{"compound": "M-type gadolinium orthotantalate", "method": "DD-RSH-CAM", "theoretical maximum bandgap in the neighbourhood of the Fermi energy [eV]": 6.484, "theoretical gap between the highest occupied and lowest unoccupied levels [eV]": 6.484, "largest atomic spin magnetic moment [μ_B]": 6.920}
{"compound": "rhombohedral Ga2CaAs2O7", "space_group": "R32", "system": "sulfur dopant on an oxygen site (2-fold site), 14.3% S doping", "method": "HSE06", "theoretical maximum bandgap in the neighbourhood of the Fermi energy [eV]": 3.996, "theoretical gap between the highest occupied and lowest unoccupied levels [eV]": 3.996}
{"compound": "tetragonal calcium wolframate (CaWO4)", "space_group": "I41/amd", "system": "fluorine dopant on an oxygen site, 1-in-24 replacement", "method": "r²SCAN0", "remark": "doubtful", "theoretical maximum bandgap in the neighbourhood of the Fermi energy [eV]": 3.596}
{"compound": "Ga3In3SSe5", "system": "2D form", "method": "HSE12", "theoretical maximum bandgap in the neighbourhood of the Fermi energy [eV]": 2.651, "theoretical gap between the highest occupied and lowest unoccupied levels [eV]": 2.651}
{"compound": "tetragonal Al2Gd2SrO7", "space_group": "I4/mmm", "method": "DD-PBE0", "theoretical maximum bandgap in the neighbourhood of the Fermi energy [eV]": 5.666, "theoretical gap between the highest occupied and lowest unoccupied levels [eV]": 5.666, "largest atomic spin magnetic moment [μ_B]": 6.922}
{"compound": "rhombohedral Zn6MgO7", "space_group": "R3m", "system": "neutral zinc monovacancy (site 1 of 6), periodic cell with 42 atoms", "method": "HSE06", "theoretical maximum bandgap in the neighbourhood of the Fermi energy [eV]": 1.681, "cell spin magnetic moment [μ_B]": 2, "largest atomic spin magnetic moment [μ_B]": 0.586}
{"compound": "tetragonal Cd7Se6Te", "space_group": "I-4m2", "system": "arsenic dopant on a selenium site (site 2 of 3), 1-in-12 replacement", "method": "HSE06", "theoretical maximum bandgap in the neighbourhood of the Fermi energy [eV]": 1.085, "theoretical gap between the highest occupied and lowest unoccupied levels [eV]": 0.000}
{"compound": "Ga2GeO5", "space_group": "Pnnm", "method": "TM", "theoretical maximum bandgap in the neighbourhood of the Fermi energy [eV]": 2.760, "theoretical gap between the highest occupied and lowest unoccupied levels [eV]": 2.760}
{"compound": "monoclinic Ba2CN2BrI", "space_group": "Cm", "system": "neutral nitrogen antisite on the bromine site, periodic cell with 28 atoms", "method": "HSE06", "theoretical maximum bandgap in the neighbourhood of the Fermi energy [eV]": 2.886, "theoretical gap between the highest occupied and lowest unoccupied levels [eV]": 2.886, "cell spin magnetic moment [μ_B]": 2}
{"compound": "spinel zinc gallium oxide", "space_group": "Fd-3m", "system": "selenium dopant on a zinc site, 12.5% Se doping", "method": "HSE06", "theoretical maximum bandgap in the neighbourhood of the Fermi energy [eV]": 2.381, "theoretical gap between the highest occupied and lowest unoccupied levels [eV]": 2.381}
{"compound": "trigonal AlGa3As4", "space_group": "P3m1", "system": "bismuth dopant on an arsenic site (site 1 of 4), 1-in-16 replacement", "expt.": "Ga0.75Al0.25As (alloy, F-43m): band gap = 1.81 eV (film, 300 K, direct, reflectivity)", "method": "HSE06@PBE", "theoretical maximum bandgap in the neighbourhood of the Fermi energy [eV]": 1.019, "theoretical gap between the highest occupied and lowest unoccupied levels [eV]": 1.019}
{"compound": "NaTlO2", "space_group": "P63/mmc", "method": "HSE06", "theoretical maximum bandgap in the neighbourhood of the Fermi energy [eV]": 1.829, "theoretical gap between the highest occupied and lowest unoccupied levels [eV]": 1.829}
{"compound": "zircon-type ScVO4", "space_group": "I41/amd", "system": "Te substituting for V, 1 in 8", "expt.": "undoped ScVO4 (I41/amd): optical gap = 3.49 eV (77 K, lowest band of the luminescence excitation spectrum)", "method": "HSE06", "theoretical maximum bandgap in the neighbourhood of the Fermi energy [eV]": 2.547, "theoretical gap between the highest occupied and lowest unoccupied levels [eV]": 1.655, "cell spin magnetic moment [μ_B]": 1, "largest atomic spin magnetic moment [μ_B]": 0.162}
{"compound": "trigonal Hf2SSe3", "space_group": "P3m1", "system": "neutral selenium monovacancy (site 2 of 3), periodic cell with 24 atoms", "expt.": "undoped Hf2SSe3 (alloy, P-3m1): band gap = 1.35 eV (300 K, optical absorption edge)", "method": "r²SCAN+D3(BJ)", "remark": "doubtful: the moment doesn't fit the electron count, so bands are partly filled on this k-mesh", "theoretical maximum bandgap in the neighbourhood of the Fermi energy [eV]": 0.354, "theoretical gap between the highest occupied and lowest unoccupied levels [eV]": 0.000}
{"compound": "hexagonal yttrium selenide fluoride (YSeF)", "space_group": "P-6m2", "system": "arsenic dopant on a selenium site, 12.5% As doping", "method": "HSE06", "theoretical maximum bandgap in the neighbourhood of the Fermi energy [eV]": 1.612, "theoretical gap between the highest occupied and lowest unoccupied levels [eV]": 0.000}
{"compound": "Sn3O4", "space_group": "P21/c", "system": "Si substituting for Sn (3-fold site), 1 in 12", "expt.": "Sn3O4 (P21/c): band gap = 2.46 eV (powder, nanostructure, UV-vis diffuse reflectance)", "method": "BEEF-vdW", "theoretical maximum bandgap in the neighbourhood of the Fermi energy [eV]": 1.330, "theoretical gap between the highest occupied and lowest unoccupied levels [eV]": 1.330}
{"compound": "hexagonal La2NaC3O9F", "space_group": "P-6m2", "system": "germanium dopant on a carbon site (site 1 of 2), 1-in-9 replacement", "method": "GGA-PBEsol", "theoretical maximum bandgap in the neighbourhood of the Fermi energy [eV]": 3.487, "theoretical gap between the highest occupied and lowest unoccupied levels [eV]": 3.487}
{"compound": "orthorhombic PdRb2Cl3I", "space_group": "Amm2", "method": "HSE06", "remark": "doubtful", "theoretical maximum bandgap in the neighbourhood of the Fermi energy [eV]": 2.270}
{"compound": "monoclinic Sn2BaRb2Se4", "space_group": "C2/m", "method": "r²SCAN", "theoretical maximum bandgap in the neighbourhood of the Fermi energy [eV]": 0.938, "theoretical gap between the highest occupied and lowest unoccupied levels [eV]": 0.938}
{"compound": "ScCrS3", "space_group": "R-3", "system": "Hf substituting for Sc, 1 in 6", "method": "HSE06+SOC", "theoretical maximum bandgap in the neighbourhood of the Fermi energy [eV]": 1.373, "theoretical gap between the highest occupied and lowest unoccupied levels [eV]": 0.000, "cell spin magnetic moment [μ_B]": 18.99, "largest atomic spin magnetic moment [μ_B]": 3.191, "maximum on-site orbital magnetic moment (absolute value) [μ_B]": 0.068}
{"compound": "CaB2SnO6", "space_group": "R-3", "system": "neutral B vacancy, 40-atom cell", "method": "GGA-PBEsol", "theoretical maximum bandgap in the neighbourhood of the Fermi energy [eV]": 2.550, "theoretical gap between the highest occupied and lowest unoccupied levels [eV]": 0.736}
{"compound": "Ba5SnS6", "space_group": "C2/m", "system": "neutral Ba interstitial, 36-atom cell", "method": "HSE06", "theoretical maximum bandgap in the neighbourhood of the Fermi energy [eV]": 1.192, "theoretical gap between the highest occupied and lowest unoccupied levels [eV]": 1.192}
{"compound": "monoclinic Zn2CdMgSe4", "space_group": "Cm", "method": "r²SCAN+rVV10", "theoretical maximum bandgap in the neighbourhood of the Fermi energy [eV]": 1.746, "theoretical gap between the highest occupied and lowest unoccupied levels [eV]": 1.746}
{"compound": "tetragonal CdCuAgSiS4", "space_group": "I-4", "system": "thallium dopant on a cadmium site, 1-in-4 replacement", "method": "HSE06", "theoretical maximum bandgap in the neighbourhood of the Fermi energy [eV]": 0.386, "theoretical gap between the highest occupied and lowest unoccupied levels [eV]": 0.000}